DFT results

cubic AlN [F-43m]
functional: GLLB-SC
calculated minimum direct band gap: 6.422 eV
experiment: AlN (F-43m): smallest direct gap 5.93 eV (film, spectroscopic ellipsometry)